Calculated properties

Q: What does DFT-LDA give for tetragonal Co₃Cd₂ (space group P4/mmm) (remark: doubtful: it includes the strain energy of another functional's geometry)?
A: The energy of formation is 0.39 eV/atom.

Q: What does SOGGA11 give for pyrite-type SnO₂ (space group Pa-3)?
A: The energy of formation is -1.23 eV/atom.
In the lab, SnO2 (rutile, P42/mnm) shows a formation enthalpy of -138.8 kcal/mol.

Task: estimate the r²SCAN+rVV10 result for tetragonal Cr₈Ni (space group I4/mmm).
Answer: energy of formation 0.32 eV/atom

Task: estimate the SevenNet-0 (machine-learned potential) result for trigonal PtCu₃Al₆ (space group P3m1).
Answer: energy of formation -0.41 eV/atom

Task: estimate the GGA-PBEsol result for tetragonal BaMg₂Ni₃ (space group P4/mmm).
Answer: energy of formation 0.12 eV/atom

Q: What does r2SCAN meta-GGA give for monoclinic TlInTe (space group C2/m)?
A: The energy of formation is -0.32 eV/atom.

Q: What does HSE06 hybrid DFT give for SrPtTeO6 (space group P312)?
A: The energy of formation is -1.50 eV/atom.

Task: estimate the r2SCAN meta-GGA result for orthorhombic NaIn₂Cl₃ (space group Immm).
Answer: energy of formation -1.30 eV/atom

Q: What does r2SCAN meta-GGA give for tetragonal Pt₂VNiGe₂ (space group P-4m2) (remark: doubtful)?
A: The energy of formation is -0.28 eV/atom.

Task: estimate the HSE06 hybrid DFT result for triclinic Cd₂HgSnTe₄ (space group P1).
Answer: energy of formation -0.36 eV/atom

Q: What does BLYP give for monoclinic Ta₂Ni₇ (space group C2/m) (remark: doubtful: it includes the strain energy of another functional's geometry)?
A: The energy of formation is -0.26 eV/atom.

Task: estimate the r²SCAN+D3(BJ) result for tetragonal Hg₂ZnTe₃ (space group I4/mmm).
Answer: energy of formation -0.11 eV/atom

Task: estimate the SCAN+rVV10 result for Mg2CdZnTe4 (space group I-42m) (remark: doubtful: it includes the strain energy of another functional's geometry).
Answer: energy of formation -0.69 eV/atom

Q: What does WC give for cubic Ca₂HfFeO₆ (space group Fm-3m) (remark: doubtful: it includes the strain energy of another functional's geometry)?
A: The energy of formation is -2.63 eV/atom.

Q: What does HSE06 hybrid DFT give for Ca3LaSe4 (space group Cmmm) (remark: doubtful: it includes the strain energy of another functional's geometry)?
A: The energy of formation is -2.17 eV/atom.

Task: estimate the GGA-PBEsol result for orthorhombic Ti₅TaPt₆ (space group Cmmm).
Answer: energy of formation -0.88 eV/atom

Task: estimate the PET-MAD-S 1.6 (machine-learned potential) result for orthorhombic Pd₄Cu₃Ga (space group Cmmm) (Cmmm-ordered, unlike-pair fraction 42%).
Answer: energy of formation -0.33 eV/atom

Task: estimate the OFR2 result for orthorhombic Mo₃Rh₄Co (space group Cmm2).
Answer: energy of formation -0.03 eV/atom

Task: estimate the r2SCAN meta-GGA result for rhombohedral Rb₂K₂CdP₂ (space group R-3m).
Answer: energy of formation -0.45 eV/atom

Q: What does WC give for trigonal CrVTiN₃ (space group P3m1) (remark: not the ground state; doubtful: it includes the strain energy of another functional's geometry)?
A: The energy of formation is -1.25 eV/atom.

Task: estimate the GGA-PBEsol result for tetragonal Sc₄In₂AlN₇ (space group I4mm).
Answer: energy of formation -1.26 eV/atom

Task: estimate the HSE06 hybrid DFT result for rhombohedral CdMoF₆ (space group R-3) (remark: doubtful: it includes the strain energy of another functional's geometry).
Answer: energy of formation -2.52 eV/atom

Task: estimate the r²SCAN+rVV10 result for trigonal VHf₂Se₆ (space group P-31m).
Answer: energy of formation -1.27 eV/atom

Q: What does r²SCAN+D3(BJ) give for trigonal Hg₂ZnSeTe₂ (space group P3m1)?
A: The energy of formation is -0.30 eV/atom.

Q: What does HSE06 hybrid DFT give for trigonal Nb₃WSi₂C₆ (space group P3m1) (remark: doubtful: it includes the strain energy of another functional's geometry)?
A: The energy of formation is 0.17 eV/atom.

Q: What does GGA-PBEsol give for cubic ZrFe₂Ge (space group Fm-3m)?
A: The energy of formation is -0.42 eV/atom.

Task: estimate the PET-OMat-S (machine-learned potential) result for trigonal FeCo₄Pd (space group P3m1).
Answer: energy of formation 0.05 eV/atom

Q: What does r2SCAN meta-GGA give for monoclinic RbKAgP (space group P2₁/m)?
A: The energy of formation is -0.43 eV/atom.

Q: What does r2SCAN meta-GGA give for orthorhombic AuPbBi (space group Fddd)?
A: The energy of formation is 0.00 eV/atom.

Q: What does r2SCAN meta-GGA give for CuAu-type CuInS₂?
A: The energy of formation is -0.65 eV/atom.
Measurements on CuInS2 (I-42d) find a formation enthalpy of -221.7 kJ/mol.

Q: What does MACE-MPA-0 (machine-learned potential) give for monoclinic Fe₉Al₂Ga (space group C2/m) (C2/m configuration)?
A: The energy of formation is -0.17 eV/atom.

Task: estimate the MACE-MPA-0 (machine-learned potential) result for MnGa2 (space group P4/mmm).
Answer: energy of formation -0.22 eV/atom